DFT results

GGA-PBEsol run on Li2NiW2O8 (P-1), -1% biaxial strain in the (010) plane finished: highest spin magnetic moment among all atomic sites = 1.514 μ_B, strain energy per atom = 1.844 meV/atom, mean in-plane stress σ∥ (positive = tensile) = -2.399 GPa [measured: Li2NiW2O8 (P-1): ordered moment 1.8 μB (for Ni, at 1.5 K, by neutron diffraction, on a powder)]
vdW-DF-C09 run on Br2 Ni1 (R-3m, rhombohedral), (0001)-plane biaxial strain: +1.6% finished: cell volume per atom = 22.8 Å^3/atom [measured: unstrained Br2 Ni1 (R-3m): volume 24.21 Å³/atom (diffraction)]